Computed values

Compound & Symmetry & Theory & Mean atomic volume [Å³ per atom] & experiment \\
\hline
Sc5AlN6 & C2/m & PBE & 11 & - \\
Au & Im-3m & LDA & 17 & Au (Fm-3m): volume 16.96 Å³/atom (diffraction) \\